Simulation summary

PBEsol predicts that MgV2O4 (Cmcm, #63) has a magnetic moment of 0.5 μ_B/atom. PBE predicts that Ni6GaAl (P4/mmm, #123) (at 1.5 gigapascals) has a magnetic moment of 0.2 μ_B/atom. PBE predicts that MnNiB2P2 (P1, #1) (in the unit cell of MnIrB2P2) has a magnetic moment of 0.5 μ_B/atom. r²SCAN predicts that MnCuTe2 (P-3m1, #164) has a magnetic moment of 1.0 μ_B/atom. vdW-DF predicts that CrFe3 (R-3m, #166) (remark: not the ground state; doubtful) has a magnetic moment of 0.9 μ_B/atom. r²SCAN predicts that Fe2Co3Ni3 (P-4m2, #115) (biaxially strained by +2.25% in the (001) plane) has a magnetic moment of 1.6 μ_B/atom. PBE predicts that AgCuCr2Se4 (Cm, #8) (biaxially strained by +3% in the (001) plane) has a magnetic moment of 0.8 μ_B/atom. Experimentally, unstrained Fe0.5Ni0.5 (alloy, Fm-3m) has a saturation moment per atom of 1.69 μB (experimental value quoted from Swartzendruber et al.). PBEsol gives NiFe (R-3m, #166) (-1% [11-20] uniaxial strain) a magnetic moment of 1.5 μ_B/atom. PBE predicts that PdNi2 (Immm, #71) has a magnetic moment of 0.6 μ_B/atom. PBE predicts that LiCo6Ge6 (P6/mmm, #191) has a magnetic moment of 0.0 μ_B/atom. LDA gives CaCuV4O12 (P-1, #2) (biaxially strained by -1.5% in the (001) plane) a magnetic moment of 0.0 μ_B/atom. TPSS predicts that CuFeTa2O7 (C2) has a magnetic moment of 0.5 μ_B/atom. HSE06 gives Ce2ZnZrO6 (Fm-3m, #225) a magnetic moment of 0.2 μ_B/atom. PBE+U predicts that TlCrF5 (Pmn2_1, #31) has a magnetic moment of 0.0 μ_B/atom. PBE gives WCo2 (Fd-3m, #227) a magnetic moment of 0.3 μ_B/atom. PBEsol gives CoRh (P4/mmm, #123) (at 6 gigapascals) a magnetic moment of 0.9 μ_B/atom. PBEsol gives Fe3GaBi (R-3m, #166) (biaxially strained by +1.6% in the (0001) plane) a magnetic moment of 1.3 μ_B/atom. r²SCAN predicts that Sr3CoTaO7 (Aea2, #41) has a magnetic moment of 0.0 μ_B/atom. PBEsol gives full-Heusler MnRh2Ti a magnetic moment of 1.2 μ_B/atom. r²SCAN gives chromium niobate (Cmmm, #65) a magnetic moment of 0.5 μ_B/atom. PBE predicts that MnCoPd2 (Pmmm) has a magnetic moment of 1.6 μ_B/atom. r²SCAN predicts that TlS2VO8 (P-1, #2) has a magnetic moment of 0.2 μ_B/atom. r²SCAN predicts that Ag10CoPb3O12 (C2) has a magnetic moment of 0.1 μ_B/atom. PBEsol predicts that Ce3Tl (Pm-3m) (+1% biaxial strain in the (001) plane) has a magnetic moment of 0.6 μ_B/atom.